DFT results

Within PBE, Ga₃Li (Pm-3m, No. 221) is found to have a density of states within about 0.2 eV of the Fermi level of 0.378 states/eV per atom. Sb₄Se₃Te₃ (Pm, No. 6) (-2% uniaxial strain along [100]) was studied in PBE+D3(BJ), where its volume equals 29 Å³/atom. Within SevenNet-l3i5 (machine-learned potential), Be₂Si (Fm-3m, No. 225) (-1% biaxial strain in the (001) plane) is found to have an energy relative to the unstrained cell of 0.389 meV/atom and a mean in-plane stress, positive in tension of -0.484 GPa. Within LDA, BaPbHf₂O₆ (P4/mmm, No. 123) (+6.75% shear strain between [110] and [001]) (remark: doubtful) is found to have a hole mass (harmonic mean over directions) of 1.443 m_e. MgGe₂PbO₅ (P3m1, No. 156) was studied in vdW-DF-cx (remark: doubtful: it includes the strain energy of another functional's geometry), where its formation energy equals -1.2 eV/atom. RbKRhF₆ (F-43m, No. 216) (+1.5% uniaxial strain along [001]) was studied in PBEsol, where its volume equals 17 Å³/atom. ScLuF₆ (P2/m, No. 10) was studied in PET-MAD-S 1.6 (machine-learned potential) (remark: without LO-TO splitting), where its highest zone-center phonon equals 521 cm-1. Te (C2/m, No. 12) was studied in MS2, where its volume equals 31 Å³/atom. Experiment gives Te (P3121) a volume of 33.99 Å³/atom (diffraction). WCrS₂Se₂ (P3m1, No. 156) (-3% biaxial strain in the (0001) plane, other dimensions held) was studied in PBEsol, where its calculated smallest direct gap equals 0.766 eV. Li₃SbO₄ (Pmn2₁, No. 31) was studied in LDA (remark: doubtful: it includes the strain energy of another functional's geometry), where its formation energy equals -2.0 eV/atom. CdMnSSe (Cm, No. 8) (-0.5% biaxial strain in the (001) plane) was studied in optB88-vdW, where its magnetic moment equals 1.2 μB/atom. KCr₃O₈ (C2/m, No. 12) was studied in HSE06, where its magnetic moment equals 0.2 μB/atom. Within PBEsol, Sr₂HfTiO₆ (I4/m, No. 87) (remark: doubtful) is found to have a hole mass (harmonic mean over directions) of 1.783 m_e. Hf₂CoNi₂Si₄ (Imm2, No. 44) (at 5 GPa) was studied in SCAN, where its calculated band gap equals 0.0 eV. Ag2CuAl (Cm) (Cm order with 50% unlike pairs) was studied in PBEsol, where its calculated band gap equals 0.0 eV. Within PBE, ZrTiGeSi₃ (C2, No. 5) (-3% biaxial strain in the (001) plane) is found to have a longest distance from Ti to its first shell of neighbours of 3.302 Å and a strain normal to the (001) plane of 1.001 %.